First-principles data

crystal	symmetry	system	lab value	theory	remark	result
Li₂PtF₆ (lithium hexafluoroplatinate(IV))	P4₂/mnm	(100)-oriented surface, 9.3 Å thin film	-	DFT (r2SCAN)	-	surface energy γ 1.3 J/m²
Cu₂SnS₃ (dicopper tin trisulfide)	Imm2	-	Cu2SnS3 (Cc): volume 20.06 Å³/atom (293 K, diffraction)	PET-OMat-S (machine-learned potential)	-	mean atomic volume 20 A^3/atom
spinel MnNi₂O₄	-	-	-	MS2	-	magnetic moment 1.0 μB per atom
Ba₈Au₂P	C2/m	-	-	MACE-MPA-0 (machine-learned potential)	without LO-TO splitting	highest Γ-point phonon frequency 190 cm-1
SrAuSi	P6̄m2	-	-	DFT (PBEsol)	doubtful	DOS near EF (about ±0.4 eV) 0.541 states/eV per atom
Mo₃Cr	P4/mmm	(110)-oriented surface, 4.3 Å thin film	-	DFT (LDA)	doubtful: it includes the strain energy of another functional's geometry	surface energy γ 3.1 J/m²
SrPS₃	P2₁/c	Sb_S center (site 1 of 3), 1/24 substitution	-	DFT (PBEsol)	-	total magnetic moment per cell 1 μB; largest single-site spin moment (m_max) 0.252 μB
Pd₄Si	P4/nbm	(100)-oriented surface, 11.0 Å thin film	-	PET-OMAD-S (machine-learned potential)	-	surface energy γ 2.0 J/m²
Ca₂MgCu₃As₄	C222	Co_Cu center (4-fold site), 1/9 substitution	-	hybrid DFT (HSE06)	doubtful: it includes the strain energy of another functional's geometry	substitution energy E_sub 0.2 eV
K₂PdF₃Br	Amm2	(010)-oriented surface, 9.9 Å thin film	-	HISS+SOC	-	ionisation energy 6.6 eV
Nb₅In	P4/mmm	-	-	PET-OMAD-S (machine-learned potential)	without LO-TO splitting	highest Γ-point phonon frequency 208 cm-1
Nb6FeAs2	P-62m	(10-10) surface, 12.2 Å film	-	DFT (PBEsol)	-	surface energy γ 1.9 J/m²